Q: What does SevenNet-0+D3(BJ) (machine-learned potential) give for the point defect v_N[0] (site 1 of 2) in β-trigermanium tetranitride [P63/m] (in the nitrogen-rich limit, using a cell of 28 atoms)?
A: The formation energy is 2.37 eV.

Task: estimate the DFT (r2SCAN) result for In2AsSb [P3m1] (remark: doubtful: it includes the strain energy of another functional's geometry).
Answer: heat of formation -0.28 eV per atom

Task: estimate the hybrid DFT (HSE06) result for rhombohedral PbCdTe2(10-10) surface [R-3m] (7.8-Å-thick slab).
Answer: calculated smallest direct gap 1.427 eV

Task: estimate the DFT-PBEsol result for orthorhombic ThRu2B2(001) surface [Fddd] (7.5-Å-thick slab).
Answer: work function Φ 3.29 eV

Task: estimate the vdW-DF-cx result for trigonal SrCd2PSb(11-20) surface [P3m1] (9.0-Å-thick slab).
Answer: ionisation energy 3.95 eV

Task: estimate the DFT (r2SCAN) result for Au substituting for Ag (site 3 of 5) in Ag5CuSn2 [Pm] (20% Au).
Answer: density of states N(E) averaged over approximately EF ± 0.4 eV 0.248 states/eV per atom

Task: estimate the PBE0@PBE result for orthorhombic Sb4S3Se3 [Pmn21].
Answer: calculated smallest direct gap 2.295 eV
As measured, Sb4S3Se3 (alloy, Pnma) has a band gap of 1.33 eV (nanostructure, optical absorption).

Q: What does hybrid DFT (HSE06) give for Sn3S5Se [P3m1]?
A: The calculated widest band gap in the vicinity of the Fermi level is 1.520 eV and the calculated energy of the lowest unoccupied state relative to the highest occupied state is 1.520 eV.